Q: What does r2SCAN give for Ba3Ge4 (C2/m)?
A: The mass density is 5.41 g cm⁻³, the cohesive energy Ec is 3.74 eV/atom and the DOS at EF is 0.304 per eV per atom.

Task: estimate the an independent-particle absorption spectrum (r2SCAN, shifted to HSE06's gap) result for KCuThTeS2 (Cmcm) (gap: HSE06, wavelength: 589, thickness: 500).
Answer: calculated absorption onset offset E_onset − Eg 0.82 eV, polarization-dependent absorption edge shift 0.08 eV, absorption coefficient at 589 nm 0.00 per μm, theoretical maximum solar cell efficiency for a film 500 nm thick 4.4 %, index of refraction n for 589 nm light 2.59 and optical anisotropy Δn (589 nm) 0.425

Task: estimate the r2SCAN with independent particles and HSE06's gap, where absorption reaches 1 per μm result for ZnSe2O5 (Pbcn) (remark: 0.31 eV above the gap).
Answer: optical absorption edge taken at α = 1 μm⁻¹ 4.72 eV

Q: What does r2SCAN give for CaIn2O4 (C2/m)?
A: The heat of formation is -2.21 eV/atom.

Task: estimate the r2SCAN result for Ba2ZrGe2O8 (P4bm).
Answer: magnetic moment 0.00 μ_B/atom

Task: estimate the phonons alone in PBEsol, at 300 K result for Li2MgGa (F-43m).
Answer: electron λ_mfp(300 K) 13.4 nm

Task: estimate the r2SCAN+rVV10 result for ZnCl2 (R3).
Answer: ε(0) 4.4

Task: estimate the r2SCAN+rVV10 result for TlNdS2 (Fd-3m) (remark: 4f moments left out).
Answer: magnetic moment 0.00 μ_B/atom

Q: What does r2SCAN, of the electrons alone, at long wavelengths give for LuBeF5 (C2/c)?
A: The refractive index is 1.395 and the birefringence Δn is 0.033.

Task: estimate the PBEsol, for the best-conducting or the mean polarisation result for KGeTe (Cmcm) (wavelength: 633, thickness: 10).
Answer: lowest plasmon energy ħω_p (highest-conductivity or averaged polarization) 11.16 eV

Task: estimate the r2SCAN result for Ti2BC (C2/m) (remark: the magnetic order is undecided).
Answer: magnetic moment 0.00 μ_B/atom

Task: estimate the r2SCAN result for rhombohedral KNbO3 (R3m).
Answer: heat of formation -2.78 eV/atom
Experimentally, KNbO3 (orthorhombic perovskite, Amm2) has a formation enthalpy of -1336 kJ/mol (powder, 298 K, oxide melt solution calorimetry with thermochemical cycle).

Task: estimate the r2SCAN result for HBO2 (Pc).
Answer: calculated minimum vertical gap between the valence and conduction bands 7.53 eV

Task: estimate the r2SCAN+U result for AlUO3 (Pm-3m).
Answer: heat of formation -3.37 eV/atom

Q: What does HSE06 give for NaTa(BO3)2 (R-3)?
A: The calculated energy gap is 5.70 eV.

Q: What does the Bethe-Salpeter equation (on r2SCAN's bands) give for SnClF3 (I4mm)?
A: The BSE binding energy of the lowest singlet exciton is 1.816 eV, the splitting between the lowest singlet and the lowest bright exciton is 0.000 meV, the total oscillator strength of the first bright excitonic transition is 0.23 per nm³, the polarization-maximized oscillator strength of the lowest bright excitonic transition is 0.3 per nm³ and the E(S1) − E(T1) is 415.6 meV.

Task: estimate the r2SCAN result for BaPtAl (P213).
Answer: atomic volume 27.3 Å³/atom

Task: estimate the r2SCAN result for FeIr3 (Cmmm).
Answer: heat of formation -0.11 eV/atom

Q: What does G0W0@r2SCAN (with r2SCAN's spin-orbit coupling added) give for rhombohedral KIO3 (R3m)?
A: The smallest direct bandgap in single-shot GW (G₀W₀) with spin–orbit effects is 4.44 eV and the lowest direct bandgap relative to the fundamental bandgap (one-shot GW with spin-orbit interaction) is 0.00 eV.

Q: What does r2SCAN give for WTcIr2 (Pmm2)?
A: The magnetic moment is 0.00 μ_B/atom.

Task: estimate the r2SCAN+rVV10 result for RbBaBi (P63/mmc).
Answer: mass density 5.77 g cm⁻³, formation energy with respect to competing phases -63 meV atom⁻¹ and cohesive energy Ec 2.80 eV/atom

Q: What does HSE06 with spin-orbit coupling give for AgSnSeI (P3m1)?
A: The offset of the smallest direct gap above the band gap from the HSE06 hybrid functional with spin-orbit interaction is 0.40 eV and the HSE06 VBM valley splitting is 45 meV.

Task: estimate the PBEsol result for In2TeSe2 (I41md).
Answer: atomic volume 34.1 Å³/atom

Task: estimate the PBEsol result for Li12Zn3Al3Sn2 (Imm2) (wavelength: 800, thickness: 10).
Answer: CIELAB a* -6, b* -17, chroma C* 18, flat-surface solar absorptance 37 %, luminous transmittance in daylight (10 nm film) 40 % and hyperbolic bandwidth 0.00 eV